We ran r²SCAN on CdZn5SSe5 in P3m1 and found that its direction-averaged hole mass mh (harmonic mean) is 0.356 m_e. We ran r²SCAN on orthorhombic Ir5Ni in Amm2 (at 8 GPa) and found that its longest Ir–neighbour distance in the first coordination sphere is 2.760 Å and its relative volume variation is -2.157 %. When monoclinic Ta2NbSe4 in Pm is calculated with LDA (remark: doubtful: it includes the strain energy of another functional's geometry), the E_form is -0.81 eV atom⁻¹. When monoclinic In8Bi2AsP3 in Pm is calculated with PBEsol+D3(BJ), the D(E) averaged from about 0.4 eV below to about 0.4 eV above EF is 0.372 states/eV per atom. When monoclinic CoGeF4 in C2/c (at 3 GPa) is calculated with r²SCAN, the total magnetic moment per atom is 0.50 μ_B/atom. When C31H16Br2N9 in P-1 (at 3 GPa) is calculated with HSE06+D3(BJ) (remark: doubtful: the cell isn't fully relaxed), the calculated energy gap is 0.23 eV. We ran r²SCAN on zinc-blende BeS in F-43m (+2% biaxial strain in the (001) plane, other dimensions held) and found that its direction-averaged hole mass mh (harmonic mean) is 0.515 m_e, its elastic strain energy is 7.657 meV atom⁻¹ and its ⟨σ∥⟩ (tension positive) is 4.214 GPa. When La2In2O4I3Br in I4mm is calculated with MACE-MPA-0+D3(BJ) (machine-learned potential), the average volume per atom is 23.9 Å3/atom. We ran MS1 on orthorhombic FeCoPt in Pnma (remark: doubtful: it includes the strain energy of another functional's geometry) and found that its E_form is -0.17 eV atom⁻¹. When orthorhombic KInS2 in Pna2_1 is calculated with HSE, the calculated energy gap is 3.14 eV. We ran r²SCAN on Cr2FeGaN in P4/mmm (+2.4% biaxial strain in the (001) plane, other dimensions held) and found that its D(E) averaged from about 0.2 eV below to about 0.2 eV above EF is 0.680 states/eV per atom, its electron spin polarization in an energy window around EF is 33.50 %, its maximum local spin moment is 2.743 Bohr magnetons, its orbital moment m_orb of the most strongly magnetic element is 0.073 Bohr magnetons, its elastic strain energy is 22.87 meV atom⁻¹ and its ⟨σ∥⟩ (tension positive) is 5.271 GPa. We ran LDA on orthorhombic Ti4CN3 in Cmmm (+1.6% uniaxial strain along [010]) and found that its D(E) averaged from about 0.2 eV below to about 0.2 eV above EF is 0.374 states/eV per atom. When C8H8N2O2 in C2/c (at 1.5 GPa) is calculated with r²SCAN+D3(BJ), the average volume per atom is 8.3 Å3/atom. In experiments on C8H8N2O2 (C2/c) at ambient pressure, the volume is 9.64 Å³/atom (173 K, diffraction). We ran GLLB-SC on hexagonal PbCdSe2 in P6_3mc (-3% uniaxial strain along [11-20]) and found that its effective mass of electrons is 0.30 m_e. When Pb3ZnSe2Te2 in Pmm2 is calculated with GGA-PBEsol (remark: without LO-TO splitting), the highest Γ-point phonon frequency is 186 cm^-1. When monoclinic C2N4O4Te3 in C2/c (-1.2% uniaxial strain along [010]) is calculated with r²SCAN+D3(BJ), the elastic strain energy is 0.395 meV atom⁻¹ and the uniaxial stress (tension positive) is -0.630 GPa. When stannite Cu2CdSiTe4 in I-42m (-1.2% biaxial strain in the (110) plane) is calculated with GGA-PBEsol, the average volume per atom is 27.0 Å3/atom. When Ti2MoCu6 in P6/mmm (at 4.5 GPa) is calculated with SCAN+rVV10, the average volume per atom is 12.3 Å3/atom. When MgCd2ZnTe4 in R3m (-0.75% biaxial strain in the (0001) plane) is calculated with HSE, the calculated smallest valence-to-conduction band gap at the same k-point is 1.749 eV. When tetragonal Y2RePt3Si4 in P-4m2 is calculated with HSE12, the calculated energy gap is 0.00 eV. We ran r²SCAN on tetragonal Ni3Co4Al in P4/mmm and found that its D(E) averaged from about 0.2 eV below to about 0.2 eV above EF is 0.787 states/eV per atom, its electron spin polarization in an energy window around EF is -67.90 % and its maximum local spin moment is 1.851 Bohr magnetons. When trigonal Hg3Mg5S7Se in P3m1 (+2% biaxial strain in the (0001) plane) is calculated with rSCAN, the calculated smallest valence-to-conduction band gap at the same k-point is 0.937 eV. We ran LDA on In2NP in P3m1 (remark: doubtful: it includes the strain energy of another functional's geometry) and found that its E_form is -0.12 eV atom⁻¹. We ran LDA on tetragonal Sc3IrRhPb in I4/mmm (I4/mmm order with 100% unlike pairs) (remark: doubtful: it includes the strain energy of another functional's geometry) and found that its E_form is -0.81 eV atom⁻¹. When orthorhombic MnFePtNi in Pmmm (at 3 GPa) is calculated with TPSS, the average volume per atom is 12.4 Å3/atom. We ran SCAN on MgCuSTe in P4/mmm (at 3 GPa) and found that its D(E) averaged from about 0.2 eV below to about 0.2 eV above EF is 0.379 states/eV per atom and its mean carrier speed at the Fermi energy is 5.403 10⁵ m/s. We ran WC on orthorhombic MnFe8Ni3 in Pmmm (on the lattice of MnFe8Pd3) and found that its total magnetic moment per atom is 2.23 μ_B/atom. We ran PBEsol+DMFT on tetragonal Y2CrPt3Si4 in P-4m2 and found that its maximum long-time d-shell magnetic moment in the paramagnetic phase is 2.811 Bohr magnetons and its largest instantaneous d-shell moment m_inst is 3.229 Bohr magnetons. We ran HSE on monoclinic InFeGaF6 in C2 and found that its average volume per atom is 16.9 Å3/atom. We ran HSE on Th4N2As2SO in C222 and found that its calculated smallest valence-to-conduction band gap at the same k-point is 0.965 eV and its median optical transition energy E_med is 4.333 eV. We ran GGA-PBEsol on InGa4N2As3 in R3m (+2.4% uniaxial strain along [11-20], other dimensions held) and found that its elastic strain energy is 3.670 meV atom⁻¹ and its uniaxial stress (tension positive) is 2.461 GPa. When monoclinic Sr2Ca3Ni2 in C2/m (on the lattice of Sr2Ca3Pt2) is calculated with HSE, the calculated energy gap is 0.00 eV.